DFT results

Compound; Symmetry; Case; Theory; Mean atomic volume [Å^3/atom]; measured
tetragonal YSi₂; -; +0.5% biaxial strain in the (110) plane; PBEsol; 18.8; unstrained YSi2 (P6/mmm): volume 17.53 Å³/atom (diffraction)
monoclinic Ag₂CdSnTeS₂Se; Cm; +2.4% uniaxial strain along [010]; PBEsol; 26.8; -
hexagonal ScHfN; P6̄m2; -; PBEsol; 15.0; -
CaAg2Se4; I41/a; -; PBEsol; 24.0; -
rhombohedral ZnO; R3m; -2% biaxial strain in the (10-10) plane; HSE06; 11.8; unstrained ZnO (P63mc): volume 11.90 Å³/atom (293 K, diffraction)
tetragonal Lu₂Pt₅Si₂; P4/mmm; -; PET-OMat-S (machine-learned potential); 16.9; -
full-Heusler TiFe₂Ge; Fm3̄m; -; PET-OMat-S (machine-learned potential); 12.1; -
Hf3Zr6Ti3Fe2Se4; P31m; -; HSE06; 18.2; -